Computed values

YLiF4 (No. 88) by evGW0 => theoretical energy gap 13.05 eV [experiment: band gap 10.48 eV]
PdBaF4 (No. 140) by HSE06 => theoretical energy gap 3.79 eV
Be4PtPdLi2 (No. 123) by r2SCAN => theoretical energy gap 0.00 eV
AuCuTl2Ge2Te6 (No. 15) by HSE06 => theoretical energy gap 0.76 eV
HfS2 (P63/mmc) by TASK => theoretical energy gap 0.88 eV [experiment: HfS2 (P-3m1): band gap 1.96 eV]
BiTaO4 (P-1) by HSE06 => theoretical energy gap 4.27 eV [experiment: band gap 3.06 eV (powder, UV-vis diffuse reflectance)]
HfSeS2 (P21/m) by HSE06+D3 => theoretical energy gap 1.17 eV
HBO (No. 59) by HSE06+D3 => theoretical energy gap 7.04 eV
Li2HfTaIrPtGa2 (R3m) by HSE06 => theoretical energy gap 1.98 eV
VTaRbO5F (No. 9) by DD-r2SCANH with spin-orbit coupling => theoretical energy gap 4.53 eV
Pt5Pd3Se8 (No. 47) by HSE06 => theoretical energy gap 0.34 eV
Be2PN3 (No. 44) by HSE06 => theoretical energy gap 4.08 eV
MgTe (F-43m) by r2SCAN+rVV10 => theoretical energy gap 3.10 eV [experiment: band gap 3.4 eV (zincblende, direct, low temperature)]
PO2Cl (No. 33) by HSE06 => theoretical energy gap 7.12 eV
TaO5As (No. 62) by HSE06 => theoretical energy gap 4.78 eV
TiCaO3 (No. 167) by r2SCANh => theoretical energy gap 3.64 eV [experiment: TiCaO3 (perovskite, Pnma): band gap 3.5 eV (approximate)]
ScMn3O6 (No. 206) by r2SCAN => theoretical energy gap 1.33 eV
ZnPtS2 (P42/mmc) by G0W0 with spin-orbit coupling => theoretical energy gap 1.74 eV
TcTe2 (No. 12) by vdW-DF3-opt2 => theoretical energy gap 0.00 eV
AlKHF3 (No. 65) by HSE06 => theoretical energy gap 8.24 eV
Al4InN5 (No. 4) by HSE06 => theoretical energy gap 4.21 eV [experiment: Al0.8In0.2N (alloy, P63mc): band gap 4.44 eV (film, in the basal plane, 300 K, spectroscopic ellipsometry)]
KNaLaAgB2O6 (No. 14) by HSE06 => theoretical energy gap 4.41 eV
RbCuTeS3 (P213) by DD-r2SCANH with spin-orbit coupling => theoretical energy gap 3.21 eV [experiment: RbCuTeS3 (phase not stated): band gap 1.95 eV]
TiAcO3 (No. 62) by HSE06 => theoretical energy gap 0.92 eV